DFT results

tetragonal RbKMnF4 [I4mm] by DFT (PBEsol) -> hole effective mass m_h* harmonically averaged over directions 1.151 m₀, maximum site-projected spin moment 4.444 μ_B
trigonal In2Ga4As5Sb [P3m1], +2% strain along [11-20], no Poisson relaxation by GFN1-xTB (tight binding) -> total energy per atom referenced to zero strain 2.482 meV per atom, uniaxial stress (tension positive) 1.572 GPa
HfN [F-43m] by PET-MAD-S 1.6 (machine-learned potential) -> mean atomic volume 15 Å^3/atom [experimental value: HfN (Fm-3m): volume = 11.53 Å³/atom (diffraction)]
GeHf5N8 [Pm] by mBJ (remark: doubtful) -> m_e* 0.48 m₀
hexagonal ordered Si0.5Ge0.5C [P-6m2], -2.25% biaxial strain parallel to (10-10), zero out-of-plane strain by GFN1-xTB (tight binding) -> total energy per atom referenced to zero strain 11.78 meV per atom, avg. in-plane stress (+ = tension) -4.779 GPa
orthorhombic Co3PdSi8 [Cmmm] by GFN1-xTB (tight binding) (remark: without LO-TO splitting) -> highest phonon wavenumber at q = 0 (without LO–TO splitting) 397 cm-1
CdI2-type stannic selenide, ε_[1-100] = -2%, uniaxial by PBE+D3(BJ) (remark: without LO-TO splitting) -> highest phonon wavenumber at q = 0 (without LO–TO splitting) 245 cm-1
hexagonal MgV6Ge6 [P6/mmm] by DFT (PBE) -> mean atomic volume 15 Å^3/atom
monoclinic ZrTa2C3 [C2/m], C2/m ordering, 50% unlike pairs by PET-MAD-S 1.6 (machine-learned potential) -> mean atomic volume 12 Å^3/atom
orthorhombic NbW [Cmm2] by MACE-MPA-0 (machine-learned potential) -> mean atomic volume 17 Å^3/atom
monoclinic hafnium(IV) chloride [P2/c], ε_[100] = +2%, uniaxial by DFT-LDA -> total energy per atom referenced to zero strain 0.763 meV per atom, uniaxial stress (tension positive) 0.490 GPa
3C-SiC [F-43m] by r2SCAN meta-GGA -> mean atomic volume 10 Å^3/atom [experimental value: volume = 10.35 Å³/atom (diffraction)]
open-framework elemental silicon (Si24) by SCC-DFTB (tight binding) -> computed E_gap 1.5 eV [experimental value: band gap = 1.29 eV (powder, optical absorption edge)]
trigonal Ga2AlP3 [P3m1], (0001)-plane biaxial strain: +2.4% by PBE+D4 -> total energy per atom referenced to zero strain 13.64 meV per atom, avg. in-plane stress (+ = tension) 4.356 GPa
monoclinic Ag3CuNi2Sn2 [Pm], (001)-plane biaxial strain: +1% by DFT (PBEsol) -> mean atomic volume 16 Å^3/atom
monoclinic ordered Hf0.4Ti0.6O2 [C2/m] by LAK (remark: doubtful: it includes the strain energy of another functional's geometry) -> formation enthalpy -3.4 eV/atom